We ran r²SCAN on CaCu5-type lanthanum pentanickel (P6/mmm, hexagonal) (under an applied pressure of 16 GPa) (remark: doubtful) and found that its magnetization M is 0.3 μB per atom.
When Cd2Mn2O7 (Fd-3m) is calculated with HSE03, the magnetization M is 0.4 μB per atom.
We ran PBEsol on Sr₃Cr₂O₅Br₂ (I4/mmm, tetragonal) and found that its magnetization M is 0.5 μB per atom.
When Fe2CoPd (P4/mmm) (-3.6% uniaxial strain along [001], other dimensions held) is calculated with PBEsol, the magnetization M is 1.9 μB per atom.
When CrMnSe₂ (P-3m1, trigonal) (under an applied pressure of 2.5 GPa) is calculated with LDA (remark: not the ground state; doubtful: it relaxed to a cell whose proportions differ from the given one's by over 8%), the magnetization M is 0.6 μB per atom.
We ran PBE on a two-dimensional structure of VSnS₄ (biaxial in-plane strain ε = -0.75%) and found that its magnetization M is 0.1 μB per atom.
We ran r²SCAN on CoZnCr₄O₈ (F-43m, cubic) and found that its magnetization M is 0.6 μB per atom.
When FeCoSi (P-3m1) (+2.4% biaxial strain in the (0001) plane) is calculated with PBE, the magnetization M is 1.0 μB per atom.
We ran PBEsol on Cu2Cr2PAs (P4mm) (+1.8% shear strain between [110] and [001]) and found that its magnetization M is 0.0 μB per atom.
We ran PBE+U on Gd3Ag2Cd6 (Im-3m) and found that its magnetization M is 2.2 μB per atom.
We ran PBEsol on MnGa₄ (Im-3m, cubic) (+1.2% (001) biaxial strain) and found that its magnetization M is 0.0 μB per atom.
When MoCrTe₆ (Fm-3m, cubic) is calculated with PBE, the magnetization M is 0.3 μB per atom.
We ran LDA on MgCuO₂ (Amm2, orthorhombic) and found that its magnetization M is 0.0 μB per atom.
We ran PBEsol on Fe₃Co₃Ni₄ (P4mm, tetragonal) (uniaxially strained by +2% along [001]) (remark: doubtful) and found that its magnetization M is 1.0 μB per atom. Measurements on unstrained Fe3Co3Ni4 (alloy, Fm-3m) find a saturation moment per atom of 1.459 μB (saturation magnetisation from 60-300 K extrapolated to 0 K).
When KNaNiF₄ (I4mm, tetragonal) (uniaxially strained by +2% along [110]) is calculated with rev-vdW-DF2+U, the magnetization M is 0.3 μB per atom.
When ordered NaMnP₀.₂₅As₀.₇₅ (P4mm, tetragonal) (-0.8% (100) biaxial strain) is calculated with PBEsol, the magnetization M is 0.0 μB per atom.